{"compound": "ZrTi4Se10", "space_group": "P-3m1", "system": "on the lattice of ZrTi4S10", "method": "r2SCAN-L", "density of states N(E) averaged over approximately E_F ± 0.4 eV [states/eV per atom]": 0.316}
{"compound": "Ca3LaTe4", "space_group": "Cmmm", "system": "on the lattice of Ca3LaSe4", "method": "r2SCAN", "density of states N(E) averaged over approximately E_F ± 0.2 eV [states/eV per atom]": 0.222}
{"compound": "AgNi8CuSn2", "space_group": "P3m1", "method": "HSE06", "cell volume per atom [A^3/atom]": 13}
{"compound": "SnTi3S8", "space_group": "R-3m", "method": "vdW-DF3-opt1", "theoretical E_gap [eV]": 0.0}
{"compound": "PdTe5", "space_group": "C2/m", "method": "PBEsol", "Te-site bond distance averaged over the first neighbor shell [Å]": 2.921}
{"compound": "BaSb", "space_group": "C2/m", "method": "PET-MAD-S 1.6 (machine-learned potential)", "ΔE (vs. P-62m phase) [meV atom⁻¹]": 34.77}
{"compound": "Y2ScInN4", "space_group": "Pmmm", "system": "on the lattice of Y2ScGaN4", "method": "r2SCAN+rVV10", "theoretical minimum direct band gap [eV]": 1.131}
{"compound": "Co3CuNi4", "space_group": "Cm", "method": "PBEsol", "cell volume per atom [A^3/atom]": 11}
{"compound": "CaBi2TiO6", "space_group": "P-6m2", "method": "SevenNet-l3i5 (machine-learned potential)", "remark": "without LO-TO splitting", "highest phonon wavenumber at q = 0 (without LO–TO splitting) [cm^-1]": 685}
{"compound": "W3MoSe4Te4", "space_group": "Cm", "system": "+1% uniaxial strain along [100]", "method": "rev-vdW-DF2", "E(ε) − E(0) [meV atom⁻¹]": 0.225, "σ (uniaxial, tension positive) [GPa]": 0.380}
{"compound": "HgZnSeTe", "space_group": "P-4m2", "method": "WC", "remark": "doubtful: it includes the strain energy of another functional's geometry", "formation energy from the elements [eV atom⁻¹]": -0.3}
{"compound": "V5CuOs4", "space_group": "P4/mmm", "method": "PET-OMat-S (machine-learned potential)", "bulk modulus [GPa]": 242}
{"compound": "NbSnS2Se2", "space_group": "P-3m1", "system": "+1% biaxial strain in the (0001) plane", "method": "rev-vdW-DF2", "density of states N(E) averaged over approximately E_F ± 0.2 eV [states/eV per atom]": 0.390, "E(ε) − E(0) [meV atom⁻¹]": 1.959, "mean biaxial stress (tension positive) [GPa]": 1.474}
{"compound": "CdAl2SiO6", "space_group": "R3", "method": "MACE-MPA-0 (machine-learned potential)", "isotropic shear modulus μ (Hill approximation) [GPa]": 88.32, "Young's modulus (Voigt–Reuss–Hill average) [GPa]": 229.6, "elastic stiffness coefficient c11 [GPa]": 342.5, "elastic stiffness coefficient c12 [GPa]": 165.0, "elastic stiffness coefficient c13 [GPa]": 85.76, "elastic stiffness coefficient c33 [GPa]": 367.1}
{"compound": "TaNbC2", "space_group": "C2/m", "method": "r2SCAN", "density [g/cc]": 9.421, "average nearest-neighbor distance [Å]": 2.130, "a-axis lattice constant [Å]": 10.93, "cell parameter along the b axis [Å]": 3.696, "lattice parameter c [Å]": 6.419, "conventional unit cell angle β [degrees]": 125.9}
{"compound": "CGa4Cl6O", "space_group": "R3m", "method": "optB86b-vdW", "electron band mass [m_0]": 1.26}
{"compound": "SrLaPt2P2", "space_group": "P-3m1", "system": "+2% biaxial strain in the (0001) plane, other dimensions held", "method": "HSE06", "density of states N(E) averaged over approximately E_F ± 0.2 eV [states/eV per atom]": 0.157}
{"compound": "FeRuGa", "space_group": "P1", "method": "r2SCAN", "magnetic moment [Bohr magnetons per atom]": 0.9}
{"compound": "ZrTiMo2Si2", "space_group": "Pmn21", "method": "r2SCAN", "density of states N(E) averaged over approximately E_F ± 0.4 eV [states/eV per atom]": 0.467, "isotropic shear modulus μ (Hill approximation) [GPa]": 106.7, "Young's modulus (Voigt–Reuss–Hill average) [GPa]": 269.7, "ν (Hill average)": 0.264, "longitudinal acoustic velocity (polycrystalline average) [km s⁻¹]": 7.048, "transverse wave speed c_T in a polycrystalline solid [km s⁻¹]": 3.994}
{"compound": "C4H10N4S2", "space_group": "P21/c", "method": "HSE06+D3", "electron band mass [m_0]": 1.17}
{"compound": "Mn2Co3Au3", "space_group": "Pmmm", "method": "HISS", "remark": "doubtful: it relaxed to a cell whose proportions differ from the given one's by over 8%", "cell volume per atom [A^3/atom]": 15}
{"compound": "Fe5Sn2Ge", "space_group": "I4/mmm", "method": "PBEsol", "magnetic moment [Bohr magnetons per atom]": 0.5}
{"compound": "Ga4Al2As3Sb3", "space_group": "P3m1", "system": "+3% biaxial strain in the (0001) plane, other dimensions held", "method": "r2SCAN", "E(ε) − E(0) [meV atom⁻¹]": 20.15, "mean biaxial stress (tension positive) [GPa]": 3.957}
{"compound": "Pd3InSn2Sb6", "space_group": "R-3", "method": "BEEF-vdW", "cell volume per atom [A^3/atom]": 26}
{"compound": "BeTe (beryllium telluride)", "space_group": "F-43m", "system": "+4.5% shear strain between [110] and [001]", "method": "MACE-MPA-0 (machine-learned potential)", "E(ε) − E(0) [meV atom⁻¹]": 7.517, "τ_shear [GPa]": 2.304}
{"compound": "MgHgCd2Te4", "space_group": "R3m", "method": "MACE-MPA-0+D3(BJ) (machine-learned potential)", "frequency of the lowest Γ-point optical mode (negative values denote imaginary frequencies) [cm^-1]": 19.14}
{"compound": "WRu4Al3", "space_group": "I4/mmm", "method": "PBEsol", "cell volume per atom [A^3/atom]": 14}
{"compound": "reidite (zirconium silicate)", "experiment": "volume = 9.81 Å³/atom (diffraction)", "method": "r2SCAN", "cell volume per atom [A^3/atom]": 10}
{"compound": "TlRbLa2O4", "space_group": "P-6m2", "method": "MACE-MPA-0 (machine-learned potential)", "cell volume per atom [A^3/atom]": 20}
{"compound": "SrP3", "space_group": "C2/m", "method": "mBJ", "E_onset (α = 10 μm⁻¹) [eV]": 2.225, "reflectance at 589 nm [%]": 31.01, "index of refraction at 589 nm": 3.463, "Im(ñ) at 589 nm": 0.398, "index of refraction at 193 nm": 2.067, "Im(ñ) at 193 nm": 2.226}
{"compound": "L12 Au3Cu", "experiment": "volume = 17.07 Å³/atom (diffraction)", "method": "r2SCAN", "cell volume per atom [A^3/atom]": 16}
{"compound": "SrO", "space_group": "Pm-3m", "experiment": "SrO (Fm-3m): band gap = 5.7 eV", "method": "rSCAN", "theoretical E_gap [eV]": 3.3}